With HSE06+D3, we obtain for trigonal Hf2TiS6 (P-3m1) (-1% (0001) biaxial strain) (remark: without LO-TO splitting) an ω_max(Γ) of 386 cm⁻¹.
With r2SCAN meta-GGA, we obtain for trigonal CsAu3Te2 (P-3m1) (remark: doubtful: it relaxed to a cell whose proportions differ from the given one's by over 8%; without LO-TO splitting) an ω_max(Γ) of 196 cm⁻¹.
With SevenNet-0 (machine-learned potential), we obtain for rhombohedral RbIrF6 (rubidium hexafluoroiridate(V)) (R-3m) (fixed KIrF6 cell) (remark: without LO-TO splitting) an ω_max(Γ) of 611 cm⁻¹.
With EAM (force field), we obtain for tetragonal TaFePtPd (I-4m2) (+1% (001) biaxial strain) (remark: doubtful: it relaxed to a cell whose proportions differ from the given one's by over 8%; without LO-TO splitting) an ω_max(Γ) of 212 cm⁻¹.
Calculations on tetragonal Zr5Mo2 (I4/mmm) with PET-OMAD-S (machine-learned potential) (remark: without LO-TO splitting) yield an ω_max(Γ) of 202 cm⁻¹.
With r2SCAN meta-GGA, we obtain for CaLaCoCu (Amm2) (on the lattice of CaLaIrCu) (remark: without LO-TO splitting) an ω_max(Γ) of 175 cm⁻¹.
Calculations on Ti4SiC2S (P-6m2) with PET-OMat-S (machine-learned potential) (remark: without LO-TO splitting) yield an ω_max(Γ) of 610 cm⁻¹.
With r2SCAN meta-GGA, we obtain for cubic TaCoCu4 (F-43m) (remark: doubtful: a missing or small moment may come from starting with too little spin, or none; without LO-TO splitting) an ω_max(Γ) of 418 cm⁻¹.
With BLYP, we obtain for SbAlO2S (P4mm) (remark: without LO-TO splitting) an ω_max(Γ) of 544 cm⁻¹.
With Stillinger-Weber (force field), we obtain for rhombohedral Zn5Se2Te3 (R3m) (remark: without LO-TO splitting) an ω_max(Γ) of 317 cm⁻¹.
With r²SCAN+rVV10, we obtain for rhombohedral Ge2GaSbSe5 (R3m) (remark: without LO-TO splitting) an ω_max(Γ) of 241 cm⁻¹.
Calculations on CsK2PO4 (I-42m) (at 5 GPa) with r2SCAN meta-GGA (remark: without LO-TO splitting) yield an ω_max(Γ) of 1020 cm⁻¹.
With HSE06 hybrid DFT, we obtain for tetragonal Pb2CaSbBr2Cl (P4/mmm) (remark: without LO-TO splitting) an ω_max(Γ) of 194 cm⁻¹.
Calculations on monoclinic MgHg2S3 (Cc) ([010] axis strained uniaxially by +2.4%) with MACE-MPA-0 (machine-learned potential) (remark: without LO-TO splitting) yield an ω_max(Γ) of 307 cm⁻¹.
Calculations on Tl2CdGeS4 (I-42m) with DFT (PBEsol) (remark: without LO-TO splitting) yield an ω_max(Γ) of 370 cm⁻¹.
Calculations on half-Heusler HfPtPb with PET-OMat-S (machine-learned potential) (remark: without LO-TO splitting) yield an ω_max(Γ) of 145 cm⁻¹.
Calculations on tetragonal InGaAl2N4 (I-42m) (+1.2% (001) biaxial strain) with r2SCAN meta-GGA (remark: without LO-TO splitting) yield an ω_max(Γ) of 670 cm⁻¹.
Calculations on cubic Pd7Cd (Fm-3m) ([110] axis strained uniaxially by +2.4%) with MACE-MPA-0 (machine-learned potential) (remark: without LO-TO splitting) yield an ω_max(Γ) of 202 cm⁻¹.
With PET-OMat-S (machine-learned potential), we obtain for orthorhombic ScHf4Ti (Amm2) (biaxially strained by +2.4% in the (100) plane, cell otherwise fixed) (remark: without LO-TO splitting) an ω_max(Γ) of 195 cm⁻¹.
With HSEsol, we obtain for rhombohedral CuScAl4O8 (R3m) (remark: without LO-TO splitting) an ω_max(Γ) of 780 cm⁻¹.
Calculations on tetragonal MgSc3Ru2 (P4/mmm) with r2SCAN meta-GGA (remark: without LO-TO splitting) yield an ω_max(Γ) of 309 cm⁻¹.
Calculations on orthorhombic InAu2Sb (Pmmm) with DFT (PBEsol) (remark: without LO-TO splitting) yield an ω_max(Γ) of 136 cm⁻¹.
Calculations on rhombohedral Ag6TeO6 (silver orthotellurate) (R-3) with HSE06 hybrid DFT (remark: doubtful: it relaxed to a cell whose proportions differ from the given one's by over 8%; without LO-TO splitting) yield an ω_max(Γ) of 663 cm⁻¹.
With EAM (force field), we obtain for PdAgCu (P3m1) (remark: without LO-TO splitting) an ω_max(Γ) of 204 cm⁻¹.
With DFT (PBEsol), we obtain for trigonal InGa3As3Sb (P3m1) (remark: without LO-TO splitting) an ω_max(Γ) of 254 cm⁻¹.
Measurements on unstrained ZrS3 (ZrSe3 type, P21/m) find a highest zone-centre phonon of 530 cm⁻¹ (Ag mode, S-S pair stretch, Raman). Calculations on monoclinic ZrS3 (zirconium trisulfide) (P2_1/m) (+3% [010] uniaxial strain, lateral dimensions fixed) with r²SCAN+D3(BJ) (remark: without LO-TO splitting) yield an ω_max(Γ) of 542 cm⁻¹.
Calculations on rhombohedral NiRhAl2 (R3m) (fixed NiAgAl2 cell) with r2SCAN meta-GGA (remark: without LO-TO splitting) yield an ω_max(Γ) of 323 cm⁻¹.
Calculations on tetragonal CdZnGe2Bi4 (I-4) (-3% (001) biaxial strain) with MACE-MPA-0 (machine-learned potential) (remark: without LO-TO splitting) yield an ω_max(Γ) of 170 cm⁻¹.
With r2SCAN meta-GGA, we obtain for MoPt2-type WPt2 (biaxially strained by +3% in the (001) plane, cell otherwise fixed) (remark: without LO-TO splitting) an ω_max(Γ) of 176 cm⁻¹.
Calculations on trigonal In3Al3Sb2As4 (P3m1) (at 4 GPa) with PET-OMAD-S+D3(BJ) (machine-learned potential) (remark: without LO-TO splitting) yield an ω_max(Γ) of 392 cm⁻¹.
With r²SCAN+D3(BJ)-ATM, we obtain for tetragonal CsNaPdH2 (I4mm) (-0.75% (001) biaxial strain) (remark: without LO-TO splitting) an ω_max(Γ) of 1771 cm⁻¹.
In the lab, HgTe (zinc blende, F-43m) shows a highest zone-centre phonon of 116 cm⁻¹ (film, 1.5 K, resonant Raman scattering). With DFT (PBEsol), we obtain for zincblende mercury telluride (-1.2% (001) biaxial strain) (remark: without LO-TO splitting) an ω_max(Γ) of 113 cm⁻¹.